At the HSE06 level, TaGe [I41md] shows a calculated electronic band gap of 0.00 eV. According to HSE06, Sb2OSeS [P1] (remark: doubtful: the cells may differ in a second way, such as a distortion that only some of them made, so their differences needn't come from the stated change) has a calculated electronic band gap of 1.65 eV. According to HSE06+D3(BJ), NaVOCl4 [C2] (remark: doubtful) has a hole conductivity effective mass (directional harmonic mean) of 2.741 mₑ. At the r²SCAN level, Cu3In3SeS5 [P31m] (remark: without LO-TO splitting) shows a highest-frequency Γ mode without LO–TO splitting of 341 cm^-1. According to HISS, YWN3 [Pmc21] has a calculated electronic band gap of 3.01 eV. According to LDA, hcp metallic silver [P63/mmc] (-2% (11-20) biaxial strain) has a softest optical mode frequency at q = 0 (negative if unstable) of 72.28 cm^-1. At the rVV10 level, 1T-titanium disulphide [P-3m1] shows a volume of 19.5 Å³ per atom. Experimentally, TiS2 (P-3m1) has a volume of 19.14 Å³/atom (diffraction). At the HSE06+D3(BJ) level, HfPbSe3Te [P3m1] (+1.6% (0001) biaxial strain) shows a calculated electronic band gap of 0.00 eV. At the PET-OMAD-S (machine-learned potential) level, PbCd5Te3S3 [P1] shows a polycrystalline shear wave velocity of 1.418 km s⁻¹ and a Debye temperature from elastic constants of 152.9 K. At the PBE0 level, BeZnS2 [P-4m2] ((001) biaxial strain, ε_∥ = +3%, ε_⊥ = 0) shows a calculated electronic band gap of 4.93 eV. At the PET-OMAD-S (machine-learned potential) level, Ca2Ga3Si [Cm] shows an incompressibility of 54 GPa. At the rev-vdW-DF2 level, SrTiN2 [R-3m] shows a DOS near E_F (about ±0.2 eV) of 0.061 states/eV per atom. According to PET-OMat-S (machine-learned potential), AlB2N3 [P63mc] (-1.5% biaxial strain in the (0001) plane, other dimensions held) has a strain energy of 7.582 meV/atom and an average of the two in-plane principal stresses (tension taken as positive) of -11.15 GPa. According to PBEsol, Ga2Se2Te [Immm] has an E_f of -0.28 eV/atom. At the r²SCAN level, V4SiS8 [F-43m] (same cell size and shape as V4SiSe8) shows a total magnetic moment per atom of 0.31 Bohr magnetons per atom. According to r²SCAN, SrNiGeZn2 [Cmcm] has a softest optical mode frequency at q = 0 (negative if unstable) of 40.87 cm^-1.